Simulation summary

According to HISS, LaRhGa<sub>3</sub> (Fmm2) has a calculated band gap of 0.00 eV.

According to HSE12s, AgRhTe2 (R-3m) (remark: doubtful) has a calculated band gap of 0.20 eV.

At the DFT (LDA) level, Cs2H2FCl3 (Fmm2) (+1.2% uniaxial strain along [100]) shows a calculated band gap of 4.77 eV.

According to DFT-r2SCAN, InGaAlN<sub>3</sub> (P3m1) (-1% biaxial strain in the (11-20) plane) has a calculated band gap of 1.23 eV.

At the DFT-PBEsol level, ZrPd2Sn (P63/mmc) shows a calculated band gap of 0.00 eV.

At the DFT-r2SCAN level, CsKSb<sub>2</sub>SSe<sub>3</sub> (P1) (-0.75% biaxial strain in the (001) plane) shows a calculated band gap of 1.82 eV.

According to DSH, wurtzite CdS (+0.75% shear strain between [0001] and [1-100]) has a calculated band gap of 2.58 eV. In experiments on unstrained CdS (P63mc), the band gap is 2.5 eV.

According to SCAN, ordered ZrIn<sub>0.5</sub>Al<sub>0.5</sub> (P4/mmm) (+1% biaxial strain in the (100) plane) has a calculated band gap of 0.00 eV.

At the M06-SX level, InB<sub>3</sub>N<sub>4</sub> (P-43m) (at 12 GPa) shows a calculated band gap of 5.10 eV.

According to PBE0, MgZn3O4 (P3m1) (+1.5% uniaxial strain along [0001]) has a calculated band gap of 3.58 eV. In the lab, MgZn3O4 (alloy, P63mc) shows a band gap of 3.83 eV (film, optical absorption).

At the DFT-HSE06 level, Mo<sub>7</sub>Al (Cmmm) shows a calculated band gap of 0.00 eV.

According to DFT-PBEsol, MgZnSSe (Cc) has a calculated band gap of 2.21 eV.

At the DFT (LDA) level, AgCuAl<sub>6</sub> (Fm-3m) shows a calculated band gap of 0.00 eV.

According to DFT-HSE06, Hf<sub>3</sub>TaN<sub>3</sub> (R3m) has a calculated band gap of 0.00 eV.

At the DFT-HSE06 level, Cd<sub>3</sub>PClI<sub>2</sub> (Pm) shows a calculated band gap of 2.11 eV.

At the DFT-HSE06 level, NaAlS<sub>2</sub> (C2) (on the lattice of NaAlSe2) shows a calculated band gap of 4.09 eV.

According to DFT-HSE06, BaSr<sub>2</sub>CaSe<sub>4</sub> (Cmmm) (-0.75% biaxial strain in the (010) plane) has a calculated band gap of 2.84 eV.

According to HSEsol+SOC, InSnSb (P6<sub>3</sub>mc) (-1.2% uniaxial strain along [0001]) has a calculated band gap of 0.00 eV.

At the DFT (LDA) level, GeSe (I4/m) shows a calculated band gap of 0.69 eV. In experiments on GeSe (orthorhombic), the band gap is 1.2 eV (approximate value).

At the DFT-r2SCAN level, Ga<sub>3</sub>AlSeTeS<sub>4</sub> (Cm) (remark: doubtful: the gap is so narrow that the bands may be crossed or inverted) shows a calculated band gap of 0.09 eV.

According to DFT-HSE06, Ba2Ca4HfO8 (I4/mmm) has a calculated band gap of 4.40 eV.

At the HSE12 level, MoPdNi<sub>4</sub> (F-43m) shows a calculated band gap of 0.00 eV.

According to HISS, Nb<sub>3</sub>CoMo<sub>4</sub> (P4/mmm) has a calculated band gap of 0.00 eV.

At the rev-vdW-DF2 level, Sc<sub>3</sub>GaN (Pm-3m) shows a calculated band gap of 0.00 eV.

At the AM05 level, IrCu<sub>3</sub> (Pmmm) (on the lattice of IrRh3) shows a calculated band gap of 0.00 eV.

At the vdW-DF-cx level, AuLiCuPSe<sub>4</sub> (I-4) (+1.5% uniaxial strain along [001]) shows a calculated band gap of 0.47 eV.

According to DFT-HSE06, ordered Mg<sub>0.5</sub>Zn<sub>0.5</sub>O (P-4m2) (-1.5% biaxial strain in the (001) plane) has a calculated band gap of 3.42 eV. In experiments on Mg0.5Zn0.5O (alloy, P63mc), the band gap is 4.5 eV (film).

According to TPSSh, RbGaGeBrCl<sub>5</sub> (P1) has a calculated band gap of 3.63 eV.

According to DFT-r2SCAN, Sr<sub>2</sub>PdAgN (P4/mmm) has a calculated band gap of 0.00 eV.

According to DFT-r2SCAN, Sc<sub>2</sub>OSeF<sub>2</sub> (R-3m) has a calculated band gap of 1.89 eV.

According to DFT (LDA), Ba<sub>2</sub>MgCu (R3m) has a calculated band gap of 0.00 eV.

At the AM05 level, Pb<sub>2</sub>AlNbO<sub>6</sub> (Fm-3m) (+1.2% shear strain between [001] and [110]) shows a calculated band gap of 2.45 eV.